Ca2LaN2 in C2/m by HSE12s => atomic volume 22.2 Å^3/atom
ZrAuIn in P-6m2, hexagonal by rev-vdW-DF2 => atomic volume 20.2 Å^3/atom
Ti2VGeSi5 in C2 by r²SCAN => atomic volume 13.8 Å^3/atom
Ba₃CaFe₂Se₉ in P3m1, trigonal by HSE (remark: not the ground state) => atomic volume 28.4 Å^3/atom
yttrium niobate in P2/c, monoclinic, +2.4% uniaxial strain along [100] by r²SCAN => atomic volume 12.3 Å^3/atom [experiment: unstrained YNbO4 (C2/c): volume 12.22 Å³/atom (diffraction)]
BaIn₂ in Fd-3m, cubic by SevenNet-0 (machine-learned potential) => atomic volume 33.2 Å^3/atom
MgBi₂O₆ in P4₂/mnm, tetragonal by N12 => atomic volume 12.7 Å^3/atom
GaVO4 in I-4, at 2 GPa by r²SCAN (remark: doubtful: two programs disagree under PBEsol) => atomic volume 15.9 Å^3/atom
2H-SnS2 in P-3m1 by rVV10 => atomic volume 23.6 Å^3/atom
copper germanium sulfide in Imm2, orthorhombic, +2.4% uniaxial strain along [001] by r2SCAN+rVV10 => atomic volume 18.2 Å^3/atom
Rb₂NaInBr₄ in P2/m, monoclinic by r²SCAN => atomic volume 36.5 Å^3/atom
zinc indium selenide in R3m, rhombohedral by r2SCAN+D4 => atomic volume 26.2 Å^3/atom [experiment: ZnIn2Se4 (I-4): volume 26.60 Å³/atom (diffraction)]
Ge₂Si in P3m1, trigonal, -0.75% biaxial strain in the (0001) plane by GGA-PBEsol => atomic volume 21.5 Å^3/atom
TlCuHfSe₃ in Cmcm, orthorhombic by GGA-PBEsol => atomic volume 22.6 Å^3/atom
Ba₂LaRuO₆ in P-1, triclinic by r2SCAN+D3(BJ)-ATM (remark: not the ground state) => atomic volume 15.6 Å^3/atom [experiment: volume 15.59 Å³/atom (diffraction)]
Sc₄HfTiCo₆ in I4/mmm, tetragonal by SevenNet-0 (machine-learned potential) => atomic volume 15.0 Å^3/atom